Calculated properties

r2SCAN predicts that Zr4GeC3 (space group P63/mmc) has a calculated bandgap energy of 0.00 eV.
G0W0 with spin-orbit coupling gives ordered CdSe$_{0.2}$S$_{0.8}$ (space group P2$_{1}$) a calculated bandgap energy of 2.25 eV.
HSE06 predicts that BaSiN2 (space group Cmce) has a calculated bandgap energy of 4.12 eV. In the lab, it shows an optical gap of 4.1 eV (roughly, at an unstated temperature).
HSE06 gives ordered ZnSe$_{0.5}$S$_{0.5}$ (space group P-4m2) a calculated bandgap energy of 2.76 eV.
HSE06 gives C (carbon) (space group Fd-3m) a calculated bandgap energy of 5.33 eV. When it is measured, the band gap is 5.45 eV (diamond, undoped).
HSE06 predicts that NiOsF$_{6}$ (space group R-3) has a calculated bandgap energy of 2.24 eV.
HSE06 gives Rb$_{2}$BaNb$_{2}$O$_{7}$ (space group C2/m) a calculated bandgap energy of 3.14 eV.
an optimally tuned hybrid with spin-orbit coupling predicts that stannite Cu$_{2}$BeSnS$_{4}$ has a calculated bandgap energy of 1.28 eV.
r2SCAN+rVV10 gives AuBi$_{3}$ (space group R-3m) a calculated bandgap energy of 0.00 eV.
HSE06 gives PtAlO$_{4}$ (space group I4$_{1}$md) a calculated bandgap energy of 0.27 eV.
HSE06 predicts that AcAlO$_{3}$ (space group Pm-3m) has a calculated bandgap energy of 5.60 eV.
HSE06 gives Tl2HgSnTe4 (space group I-42m) a calculated bandgap energy of 0.70 eV.